Calculated properties

Sr3Fe3Si2SbO14 in P321, spins 120° order | hybrid DFT (HSE06) | calculated smallest direct gap: 4.313 eV | largest spin moment on one atom: 3.845 μB | energy relative to the parallel start: -12.71 meV per Fe atom; vs measured: Sr3Fe3Si2SbO14 (P321): ordered moment = 4.31 μB (for Fe, 1.8 K, neutron powder diffraction)
AgZn2AlSe4 in Pm | revM11 | calculated smallest direct gap: 5.745 eV
C₇H₄BrNO in P2₁ | DFT (LDA) | calculated smallest direct gap: 2.664 eV
AlNaTe₂ in P3̄m1 | DD-r²SCANH | calculated smallest direct gap: 2.065 eV
InScTe₃ in Cmc2₁, -4.5% uniaxial strain parallel to [100] | r²SCAN+D3(BJ) | calculated smallest direct gap: 0.679 eV
Xe in Fm-3m | vdW-DF3-opt2 | calculated smallest direct gap: 5.953 eV; vs measured: Xe (fcc, Fm-3m): band gap = 9.3 eV
bismuth niobate in Cmc2₁, +0.75% (001) biaxial strain | TASK | calculated smallest direct gap: 3.639 eV; vs measured: unstrained BiNbO4 (P-1): band gap = 3.36 eV (powder, diffuse reflectance)
Ga₂MgSSe₃ in P1, -1% uniaxial strain parallel to [001] | PBEsol+D3 | calculated smallest direct gap: 2.067 eV
Sr4ZnCdSi4O2S12 in P-4 | hybrid DFT (HSE06) | calculated smallest direct gap: 4.503 eV | hole mass (harmonic mean over directions): 1.285 m_e
WMoZrO₈ in Cm, +0.75% uniaxial strain parallel to [010] | hybrid DFT (HSE06) | calculated smallest direct gap: 4.221 eV
VRb₂SeCl₅ in I4mm | r²SCANh | calculated smallest direct gap: 1.762 eV | median energy of the optical transitions: 5.256 eV
silver bismuth sulfide in R3m | evGW@r²SCAN | calculated smallest direct gap: 2.586 eV
Ag₃K₃SbAs in R3m, at p = 4.5 GPa | DFT (PBEsol) | calculated smallest direct gap: 0.740 eV
In₂BaO₄ in R3̄m, under +5.4% shear between [11̄00] and [112̄0] | r²SCAN+D3(BJ) | calculated smallest direct gap: 1.655 eV; vs measured: unstrained In2BaO4 (monoclinic, P21/c): band gap = 2.8 eV (powder, diffuse reflectance)
C₇H₄Br₂Se in P2₁/m | DFT (LDA) | calculated smallest direct gap: 0.861 eV
ordered In₀.₅Al₁.₅BN₃ in P3m1, at p = 10 GPa | DFT (PBEsol) | calculated smallest direct gap: 1.102 eV